Calculations on LaO₄P (Cmcm, orthorhombic) with hybrid DFT (HSE06) yield a calculated lowest direct bandgap of 7.59 eV and a calculated SOC-corrected band gap of 7.51 eV. In experiments on LaO4P (P21/c), the optical gap is 8.0 eV (host exciton creation energy near 10 K) and the band gap is 8.7 eV.
Calculations on Br₆KNbRb (P3̄1c, trigonal) with hybrid DFT (HSE06) yield a calculated lowest direct bandgap of 1.52 eV.
With DFT (r2SCAN), we obtain for Al₈Ge₃Sr₁₄ (R3̄, rhombohedral) a calculated lowest direct bandgap of 0.21 eV.
With hybrid DFT (HSE06), we obtain for MgNiAs2O7 (P21/c) a calculated lowest direct bandgap of 4.79 eV.
With GW (G0W0 from r2SCAN), we obtain for MgFeF4 (Cmmm) a calculated lowest direct bandgap of 5.81 eV, a calculated SOC-corrected band gap of 5.81 eV, a quasi-particle pole strength at the valence band top of 0.77 and a Z factor at the conduction band edge of 0.77.
With hybrid DFT (HSE06), we obtain for Na₂Nb₂O₂₁P₆ (P6₃/m, hexagonal) a calculated lowest direct bandgap of 4.34 eV and a calculated SOC-corrected band gap of 4.33 eV.
Calculations on MnInMoF6 (P-31c) with hybrid DFT (HSE06) yield a calculated lowest direct bandgap of 4.01 eV.
Calculations on AgS₂SeTlZr (P2₁/m, monoclinic) with hybrid DFT (HSE06) yield a calculated lowest direct bandgap of 1.36 eV, a calculated SOC-corrected band gap of 1.28 eV and a calculated SOC-corrected minimum direct gap of 1.35 eV.
Calculations on LiO₆OsYb₂ (P2₁/c, monoclinic) with hybrid DFT (HSE06) yield a calculated lowest direct bandgap of 2.61 eV.
With hybrid DFT (HSE06), we obtain for Cl₆K₂NaPu (P2₁/c, monoclinic) a calculated lowest direct bandgap of 3.76 eV.
With hybrid DFT (HSE06), we obtain for AlFeO₈W₂ (P1̄, triclinic) a calculated lowest direct bandgap of 1.20 eV.
With hybrid DFT (HSE06), we obtain for Rb2TcOCl5 (I4mm) a calculated lowest direct bandgap of 2.20 eV and a calculated SOC-corrected band gap of 2.19 eV.